DFT results

zinc-blende boron phosphide (space group F-43m, No. 216) by DD-RSH-CAM → calculated E_gap 2.0 eV [measured: band gap = 2.2 eV (powder, optical spectroscopy)]
Rh3Mg2In (space group P4/mmm, No. 123) by HSE12s → calculated E_gap 0.0 eV
KMgSbCl6 (space group P312, No. 149) by B3PW91 → calculated E_gap 4.7 eV
CaMg2CdO4 (space group Cmmm, No. 65) by HSE06 → calculated E_gap 3.8 eV
Ga2AlP3 (space group P3m1, No. 156), ε_biax = +2% in the (0001) plane by HSE06 → calculated E_gap 2.2 eV
RbRhSe2 (space group R-3m, No. 166) by HSE06 → calculated E_gap 1.8 eV
MgCoGe (space group P4/nmm, No. 129) by PBEsol → calculated E_gap 0.0 eV
SnMg3SeTe3 (space group Pmm2) by r2SCAN+rVV10 → calculated E_gap 0.9 eV